crystal	symmetry	system	method	remark	highest Γ-point phonon frequency [cm-1]	lab value
γ-triphosphorus pentanitride	#44	(001) plane strained biaxially by -1.2%	GGA-PBEsol	without LO-TO splitting	1174	-
thallium sodium lead iodide TlNaPb2I6	#123	-	PET-MAD-S 1.6 (machine-learned potential)	without LO-TO splitting	128	-
GeSe (germanium selenide)	-	freestanding sheet, -1% in-plane biaxial strain	GGA-PBEsol	without LO-TO splitting	234	-
potassium niobium hydride KNbH3	#221	(111) plane strained biaxially by +1%	GGA-PBE	without LO-TO splitting	1264	-
CsCl (cesium chloride)	#194	-	GGA-PBEsol	without LO-TO splitting	108	CsCl (Pm-3m): highest zone-centre phonon 101 cm⁻¹ (film, far-infrared transmission)
B1 strontium selenide	-	-	PBE+D3	without LO-TO splitting	134	zone-centre TO phonon 141 cm⁻¹
MgW	Cmmm	-	PET-OMat-S (machine-learned potential)	without LO-TO splitting	287	-
MoSeTe	#187	-4.5% biaxial (0001) strain at constant perpendicular cell length	r2SCAN+D3(BJ)	without LO-TO splitting	359	-
SnSi3	R3m	-	GGA-PBEsol	without LO-TO splitting	465	-
ordered TiSi0.5Ge0.5	#10	-	GGA-PBE	without LO-TO splitting	336	-
thorium rhodium silicide ThRh2Si2	#139	(100) plane strained biaxially by +2.4%	r²SCAN	without LO-TO splitting	357	-
CsCl-type CuPd	-	(001) plane strained biaxially by -1%	GGA-PBEsol	without LO-TO splitting	228	-
LaTaO2S2	#166	-	SevenNet-l3i5 (machine-learned potential)	without LO-TO splitting	626	-
AlAg	Pm-3m	-	MACE-MPA-0 (machine-learned potential)	without LO-TO splitting	155	-
TaSiGe2	#115	-	PET-OMat-S (machine-learned potential)	doubtful: it relaxed to a cell whose proportions differ from the given one's by over 8%; without LO-TO splitting	325	-
CSi5	P31m	-	GFN1-xTB (tight binding)	without LO-TO splitting	584	-